First-principles data

Within GGA-PBEsol, monoclinic Pt$_4$Ni$_4$GeSi$_7$ in Pm ((001) biaxial strain, ε = -2.4%) is found to have a density of states within about 0.4 eV of the Fermi energy of 0.304 states/eV per atom, an E(ε) − E(0) of 17.33 meV atom⁻¹ and an average in-plane normal stress (+ tensile, − compressive) of -8.721 GPa.

monoclinic ScGa$_3$Al$_4$N$_8$ in Pm was studied in GGA-PBEsol, where its hole effective mass (harmonic mean over directions) equals 0.803 m0.

Within GGA-PBEsol, orthorhombic Al$_2$B$_2$N$_3$As in Pmm2 (external pressure of 6 GPa) is found to have an average electron effective mass of 0.18 m0.

Within r²SCAN, monoclinic TiSiC$_2$ in Cm ((001) biaxial strain, ε = -1.2%) is found to have a calculated direct gap E$_g$,dir of 1.240 eV.

Within GFN1-xTB (tight binding), triclinic Sn$_2$Si$_4$CGe$_5$ in P1 is found to have a Debye temperature Θ$_D$ from the average sound velocity of 317.0 K.

Within DFT-LDA, rhombohedral YAlS$_3$ in R-3c is found to have a calculated band gap of 1.3 eV.

Within WC, PbHg3Se2Te2 in Pm (remark: doubtful: it includes the strain energy of another functional's geometry) is found to have a formation energy per atom of -0.2 eV atom⁻¹.

Within DFT-LDA, CrB-type SrSi in Cmcm (under biaxial strain of +2.4% in the (100) plane, other dimensions fixed) is found to have a density of states within about 0.2 eV of the Fermi energy of 0.393 states/eV per atom.

hexagonal SrPd$_5$ in P6/mmm was studied in GGA-PBEsol, where its atomic volume equals 18 Å³ per atom. Experiment gives it a volume of 18.66 Å³/atom (diffraction).

beta-quartz SiO$_2$ (under biaxial strain of +2.4% in the (0001) plane, other dimensions fixed) was studied in r²SCAN (remark: doubtful), where its hole effective mass (harmonic mean over directions) equals 2.559 m0.

Within GGA-PBEsol, tetragonal AlPO$_4$ in I-4 (under uniaxial strain of -1.2% in the [110] direction) is found to have a lowest optical-branch frequency at the BZ center (negative for an imaginary mode) of 118.4 cm^-1.

Within revTPSS, rhombohedral W$_2$Co$_3$Ag in R-3m (remark: doubtful: it includes the strain energy of another functional's geometry) is found to have a formation energy per atom of 0.4 eV atom⁻¹.

Within GGA-PBE, rhombohedral InGaAsSb in R3m is found to have an atomic volume of 30 Å³ per atom.

Within GGA-PBE, CsCl-type MnAu ((111) biaxial strain, ε = -1.5%) is found to have a magnetic moment of 0.0 μ_B/atom.

monoclinic BaCaSi$_4$ in P2/m was studied in PET-OMAD-S (machine-learned potential), where its atomic volume equals 23 Å³ per atom.

Within SevenNet-l3i5 (machine-learned potential), alpha-Ga2O3 in R-3c is found to have a formation energy per atom of -1.8 eV atom⁻¹. As measured, Ga2O3 (C2/m) has a formation enthalpy of -1089 kJ/mol (298.15 K).